First-principles data

With vdW-DF-cx, we obtain for SnSb [F-43m] a V/N of 39.3 Å^3/atom. As measured, SnSb (Fm-3m) has a volume of 28.79 Å³/atom (diffraction).
With GGA-PBEsol, we obtain for tetragonal AgGaZr2O6 [P4/mmm] a theoretical density of 5.699 g/cm^3, a mean nearest-neighbor separation of 2.179 Å, an a of 4.024 Å, a c-axis lattice parameter of 8.206 Å and an average Zr-site bond length (6 nearest neighbors) of 2.050 Å.